Computed values

We ran PET-OMat-S (machine-learned potential) on As2Ga2InSb (No. 44) ((001) in-plane biaxial strain of +1%) (remark: without LO-TO splitting) and found that its maximum zone-center phonon frequency (no LO-TO splitting) is 236 cm^-1.

We ran MACE-MPA-0 (machine-learned potential) on Cu2LiNaO4 (No. 2) (remark: without LO-TO splitting) and found that its maximum zone-center phonon frequency (no LO-TO splitting) is 625 cm^-1.

We ran PET-MAD-S 1.6 (machine-learned potential) on AgGeHf (No. 139) (remark: without LO-TO splitting) and found that its maximum zone-center phonon frequency (no LO-TO splitting) is 218 cm^-1.

We ran CHGNet 0.3.0 (machine-learned potential) on Li2MoO6Zr (No. 146) (remark: without LO-TO splitting) and found that its maximum zone-center phonon frequency (no LO-TO splitting) is 709 cm^-1.

In experiments on unstrained AgGaSe2 (I-42d), the highest zone-centre phonon is 252.1 cm⁻¹ (polarised infrared spectroscopy). When chalcopyrite silver selenogallate (No. 122) ((001) in-plane biaxial strain of -3.6%) is calculated with LDA (remark: without LO-TO splitting), the maximum zone-center phonon frequency (no LO-TO splitting) is 256 cm^-1.

We ran PBE on NiAs2 (nickel diarsenide) (No. 15) (ε_[001] = +1%, uniaxial) (remark: without LO-TO splitting) and found that its maximum zone-center phonon frequency (no LO-TO splitting) is 306 cm^-1.

We ran PET-OMAD-S (machine-learned potential) on TiTaSi2 (Pmm2) (remark: doubtful: it relaxed to a cell whose proportions differ from the given one's by over 8%; without LO-TO splitting) and found that its maximum zone-center phonon frequency (no LO-TO splitting) is 430 cm^-1.

We ran LDA on NSiTiZr (No. 160) (remark: without LO-TO splitting) and found that its maximum zone-center phonon frequency (no LO-TO splitting) is 583 cm^-1.

We ran PBE on BaCaF4 (P4/mmm) (remark: without LO-TO splitting) and found that its maximum zone-center phonon frequency (no LO-TO splitting) is 351 cm^-1.

We ran PET-OMAD-S (machine-learned potential) on ordered MgS0.5Te0.5 (No. 156) (remark: without LO-TO splitting) and found that its maximum zone-center phonon frequency (no LO-TO splitting) is 338 cm^-1.

We ran PBEsol on rocksalt scandium monosulphide ((110) in-plane biaxial strain of -1.5%) (remark: without LO-TO splitting) and found that its maximum zone-center phonon frequency (no LO-TO splitting) is 357 cm^-1.

When Cd2SSe (P3m1) (at 0.5 GPa) is calculated with SevenNet-l3i5 (machine-learned potential) (remark: without LO-TO splitting), the maximum zone-center phonon frequency (no LO-TO splitting) is 246 cm^-1.